[AM05] FeCrTe2 in Imm2, no. 44, (0 1 0) facet, film 17.1 angstroms in thickness: magnetization M = 1.66 μB per atom
[PBE+D3(BJ)] SnSSe in Cm, no. 8, free-standing 2D crystal, 1-layer-thick film (remark: doubtful): electron band mass = 0.35 mₑ
[HSE06] ZrO2 in Pca21, no. 29, (1 0 0) facet, film 13.3 angstroms in thickness: theoretical minimum vertical band gap = 5.130 eV; vs experiment: bulk ZrO2 (monoclinic, P21/c): smallest direct gap = 5.3 eV (electron energy loss spectroscopy)
[PW91] TiO2, (100) film, about 12 Å thick, with Se for the outermost O: ionization potential = 6.46 eV
[PBE] zinc-blende InAs in F-43m, no. 216, Ge replacing As, dopant: Ge, 6.25%: a = 6.189 Å, average distance from the impurity site to the 4 nearest atoms = 2.640 Å, change in average atomic volume = 0.105 %
[revPBE] Au2LaSi2 in I4/mmm, no. 139: density of states within about 0.4 eV of the Fermi energy = 0.267 states/eV per atom
[PBEsol] rutile-type WO2, (1 1 0) facet, film 7.0 angstroms in thickness: surface energy γ = 1.62 J m-2
[PBE+D3(BJ)] InGa3Te2Se2 in P3m1, Hg substituting for Ga (next to 1 Ga and 3 Se), 1 in 12 (remark: doubtful): energy of substitution = 0.86 eV